Zr₂GaN (R3m, #160); DFT-r2SCAN; E_form -1.3 eV/atom
MgPdAuZn₅ (C2/m, #12); PET-MAD-S 1.6 (machine-learned potential); E_form -0.3 eV/atom
CoCu₂Pd₆ (Immm, #71); MACE-MPA-0 (machine-learned potential); E_form 0.0 eV/atom
NaAgInGaTe4 (I-4); DFT-PBEsol; E_form -0.3 eV/atom
TlInAl₂Po₄ (I422, #97); DFT-PBEsol; E_form -0.2 eV/atom
MgGaAlSe₂TeS (P1, #1); DFT-HSE06; E_form -1.0 eV/atom
Sn₄SO₂Se₃Te₂ (Pm, #6); r2SCAN+rVV10; E_form -0.5 eV/atom
Hg₄S₃Se (Pmn2₁, #31); PET-OMat-S (machine-learned potential); E_form -0.1 eV/atom
Al₄GaN₃As₂ (P1, #1); DFT-r2SCAN; E_form -0.8 eV/atom
Ca₄Cu (P-42₁c, #114); optB86b-vdW (remark: doubtful: it includes the strain energy of another functional's geometry); E_form 0.0 eV/atom
MgY₂Rh₃ (P-3m1, #164); r2SCAN+SOC (remark: doubtful: it includes the strain energy of another functional's geometry); E_form -0.8 eV/atom
Au₂AgZn₄ (R-3m, #166); r2SCAN+SOC; E_form -0.2 eV/atom
CaNi3PdGa6 (Amm2); DFT-HSE06; E_form -0.5 eV/atom
Ti₂Co₃Ir₃ (R-3m, #166); DFT-PBEsol; E_form -0.5 eV/atom
CaBi₂F₈ (I4/mmm, #139); DFT-r2SCAN; E_form -3.0 eV/atom
SrGeSe₃ (C2/m, #12); PET-MAD-S 1.6 (machine-learned potential); E_form -1.1 eV/atom
Ta₂Te₂Se (Pm, #6); DFT-r2SCAN; E_form -0.5 eV/atom
MgAl₂Se₂S₂ (C2, #5); DFT (LDA); E_form -1.1 eV/atom
LaAuPt₂ (Cmcm, #63); DFT-PBEsol; E_form -0.7 eV/atom
Y₅PdCu₄ (P4/mmm, #123); PET-OMAD-S (machine-learned potential); E_form -0.4 eV/atom
Ga₇P₂As₃Sb₂ (R3m, #160); DFT-HSE06; E_form -0.4 eV/atom
Mn₃CoSe₄ (P-43m, #215); DFT-r2SCAN (remark: not the ground state; doubtful: it includes the strain energy of another functional's geometry); E_form -0.5 eV/atom
Ta₄Nb₄Cr₁₂Co₃Ni (C2/m, #12); DFT-r2SCAN (remark: doubtful); E_form 0.1 eV/atom
YMn₂B₂ (I4/mmm, #139); r2SCAN-L (remark: doubtful: it includes the strain energy of another functional's geometry); E_form -0.4 eV/atom
SrHfO3 (Ima2); DFT-PBEsol; E_form -3.3 eV/atom; vs experiment: SrHfO3 (Pnma): formation enthalpy -1784 kJ/mol (298 K, Kubaschewski's thermochemical tables)
PdSbF₆ (Fm-3m, #225); r2SCAN+SOC; E_form -2.0 eV/atom
BaAgSbSe₃ (P2₁/m, #11); WC (remark: doubtful: it includes the strain energy of another functional's geometry); E_form -0.8 eV/atom
Hf2Ti3Si4 (P21/c); AM05 (remark: doubtful: it includes the strain energy of another functional's geometry); E_form -1.0 eV/atom
LaZnSi (P6₃/mmc, #194); DFT-HSE06 (remark: doubtful: it includes the strain energy of another functional's geometry); E_form -0.7 eV/atom
BaGa₂Ge₂ (P-3m1, #164); DFT (LDA) (remark: doubtful: it includes the strain energy of another functional's geometry); E_form -0.4 eV/atom
CeSb (Fm-3m); DFT-PBEsol; E_form -1.0 eV/atom; vs experiment: formation enthalpy -253 kJ/mol (powder, 300 K, calorimetry)
SrRuPb₂O₆ (P2₁/c, #14); DFT-PBEsol; E_form -1.5 eV/atom